{"formula": "B3AlP3Sb", "sg": "Amm2, orthorhombic", "xc": "GGA-PBE", "remark": "without LO-TO splitting", "highest zone-center phonon [cm-1]": 667}
{"formula": "Hg2SeTe", "sg": "R3m", "case": "at 1.5 GPa", "xc": "GGA-PBEsol", "remark": "without LO-TO splitting", "highest zone-center phonon [cm-1]": 169}
{"formula": "LaYO3", "sg": "P3m1, trigonal", "xc": "GGA-PBE", "remark": "without LO-TO splitting", "highest zone-center phonon [cm-1]": 479}
{"formula": "WO3", "sg": "Pm-3m, cubic", "case": "+2.4% [111] uniaxial strain", "xc": "MACE-MPA-0 (machine-learned potential)", "remark": "without LO-TO splitting", "highest zone-center phonon [cm-1]": 590}
{"formula": "ordered Ta0.5Nb0.5P", "sg": "Imm2, orthorhombic", "xc": "LDA", "remark": "without LO-TO splitting", "highest zone-center phonon [cm-1]": 404}
{"formula": "LaBiSc2O6", "sg": "P-3m1", "xc": "SevenNet-0 (machine-learned potential)", "remark": "without LO-TO splitting", "highest zone-center phonon [cm-1]": 680}
{"formula": "Ti4V2CN", "sg": "P-3m1, trigonal", "xc": "PET-OMat-S (machine-learned potential)", "remark": "without LO-TO splitting", "highest zone-center phonon [cm-1]": 631}
{"formula": "MgSiO3", "sg": "Cm, monoclinic", "xc": "MACE-MPA-0 (machine-learned potential)", "remark": "without LO-TO splitting", "highest zone-center phonon [cm-1]": 985, "experiment": "MgSiO3 (R-3): highest zone-centre phonon = 802 cm⁻¹ (powder, 293 K, Raman spectroscopy)"}
{"formula": "Ca2TiNbO6", "sg": "P4/mmm", "xc": "GGA-PBEsol", "remark": "without LO-TO splitting", "highest zone-center phonon [cm-1]": 731}
{"formula": "KBiSn2O6", "sg": "Fm-3m, cubic", "xc": "MACE-MPA-0 (machine-learned potential)", "remark": "without LO-TO splitting", "highest zone-center phonon [cm-1]": 820}
{"formula": "Li2PdPbO4", "sg": "I-4m2, tetragonal", "xc": "SevenNet-0 (machine-learned potential)", "remark": "without LO-TO splitting", "highest zone-center phonon [cm-1]": 378}
{"formula": "SiGe3", "sg": "P-4m2", "case": "+3.6% biaxial strain in the (001) plane", "xc": "GGA-PBEsol", "remark": "without LO-TO splitting", "highest zone-center phonon [cm-1]": 371}
{"formula": "hcp Au", "sg": "P63/mmc", "xc": "MACE-MPA-0 (machine-learned potential)", "remark": "without LO-TO splitting", "highest zone-center phonon [cm-1]": 129}
{"formula": "ZrBeSi", "sg": "P6_3/mmc, hexagonal", "case": "biaxially strained by -1% in the (11-20) plane", "xc": "LDA", "remark": "without LO-TO splitting", "highest zone-center phonon [cm-1]": 706}
{"formula": "cuprite Cu2O", "xc": "GGA-PBE", "remark": "without LO-TO splitting", "highest zone-center phonon [cm-1]": 609, "experiment": "highest zone-centre phonon = 605 cm⁻¹ (cuprite, single crystal, infrared reflectance with Kramers-Kronig transformation)"}
{"formula": "InGaNAs", "sg": "P3m1, trigonal", "xc": "SevenNet-0 (machine-learned potential)", "remark": "without LO-TO splitting", "highest zone-center phonon [cm-1]": 399}
{"formula": "CdTe", "case": "+1% [111] uniaxial strain", "xc": "GGA-PBE", "remark": "without LO-TO splitting", "highest zone-center phonon [cm-1]": 130, "experiment": "unstrained CdTe (F-43m): highest zone-centre phonon = 141 cm⁻¹ (Raman scattering)"}
{"formula": "MoSe2", "case": "sheet, +2.4% uniaxial strain in its plane, at right angles to a shortest lattice vector", "xc": "GGA-PBE", "remark": "without LO-TO splitting", "highest zone-center phonon [cm-1]": 340}
{"formula": "Si2CGe", "sg": "I-42d", "case": "+2% biaxial strain in the (001) plane, other dimensions held", "xc": "r²SCAN", "remark": "without LO-TO splitting", "highest zone-center phonon [cm-1]": 669}
{"formula": "GeSe", "case": "two-dimensional (2D) nanosheet, ε_xx = +4.8%, other strain components zero, x ∥ shortest lattice vector", "xc": "LDA", "remark": "without LO-TO splitting", "highest zone-center phonon [cm-1]": 244}
{"formula": "ordered MgS0.5Se0.5", "sg": "Pmn2_1, orthorhombic", "xc": "PET-MAD-S 1.6 (machine-learned potential)", "remark": "without LO-TO splitting", "highest zone-center phonon [cm-1]": 348}
{"formula": "ordered GaSbSe1.5Te1.5", "sg": "C2/m, monoclinic", "xc": "MACE-MPA-0 (machine-learned potential)", "remark": "without LO-TO splitting", "highest zone-center phonon [cm-1]": 180}
{"formula": "PbSiS4", "sg": "P-4m2, tetragonal", "xc": "PBE+D3(BJ)", "remark": "without LO-TO splitting", "highest zone-center phonon [cm-1]": 558}
{"formula": "ordered ZnSe0.5Te0.5", "sg": "P3m1, trigonal", "xc": "GGA-PBE", "remark": "without LO-TO splitting", "highest zone-center phonon [cm-1]": 199}